DFT results

MgRhNiIn (F-43m) by DFT (r2SCAN) -> atomic volume 15.0 Å3/atom
MgS (magnesium monosulfide) (Cm, #8) by PET-OMAD-S+D3(BJ) (machine-learned potential) -> atomic volume 21.9 Å3/atom [experiment: MgS (Fm-3m): volume 17.61 Å³/atom (diffraction)]
CoPdSi (P4/nmm, #129) by DFT (PBEsol) -> atomic volume 12.4 Å3/atom
Ta2TeSe2 (Pm) by PET-OMat-S (machine-learned potential) -> atomic volume 23.0 Å3/atom
CsCl-type TmAu (Pm-3m, #221) by SevenNet-0 (machine-learned potential) -> atomic volume 22.5 Å3/atom [experiment: volume 21.73 Å³/atom (diffraction)]
CaFeO2Cl (C2/m) by CHGNet 0.3.0 (machine-learned potential) -> atomic volume 16.9 Å3/atom [experiment: volume 16.21 Å³/atom (diffraction)]
Mn2AlO6 (P-31m, #162) by MACE-MPA-0 (machine-learned potential) -> atomic volume 9.4 Å3/atom
B4PAsBi2 (R3m) by PET-OMAD-S (machine-learned potential) -> atomic volume 16.2 Å3/atom
TaTiNb22 (C2/m, #12) by DFT (PBEsol) -> atomic volume 17.5 Å3/atom
LiMnIrO6 (P312, #149) by PET-OMat-S (machine-learned potential) -> atomic volume 11.2 Å3/atom
In2BiSe2S2 (Imma, #74) by DFT (PBEsol) -> atomic volume 27.1 Å3/atom
Zr2Ti4TaMoGe4 (I4mm, #107) by DFT (PBEsol) -> atomic volume 16.5 Å3/atom
KAu2AsO4 (I-42m, #121) by DFT (PBEsol) -> atomic volume 15.0 Å3/atom
CaY2TiP4 (P2/m, #10) by DFT (PBEsol) -> atomic volume 20.2 Å3/atom
Zn3PbSe4 (Pm-3m, #221) by MACE-MPA-0 (machine-learned potential) -> atomic volume 22.2 Å3/atom
Ta5Mo4Ni (P4/mmm) by r²SCAN+rVV10 -> atomic volume 16.1 Å3/atom
BaSrZn6In (P3m1, #156) by DFT (r2SCAN) -> atomic volume 22.1 Å3/atom
TaFeRhZn (F-43m, #216) by DFT (PBEsol) -> atomic volume 13.4 Å3/atom
CdAs2 (P41212) by hybrid DFT (HSE06) -> atomic volume 27.6 Å3/atom
Ta4CoP (P4/mcc, #124) by DFT (PBEsol) -> atomic volume 15.2 Å3/atom
Mg4Rh2Ag3 (P-3m1, #164) by DFT (PBEsol) -> atomic volume 16.0 Å3/atom
Ni7Ge2Si (I4/mmm, #139) by DFT (PBEsol) -> atomic volume 12.0 Å3/atom
Pb3Se2Te (C2/m, #12) by PET-OMAD-S (machine-learned potential) -> atomic volume 30.1 Å3/atom
DyTi2InGa3 (Fmm2) by PET-OMat-S (machine-learned potential) -> atomic volume 18.9 Å3/atom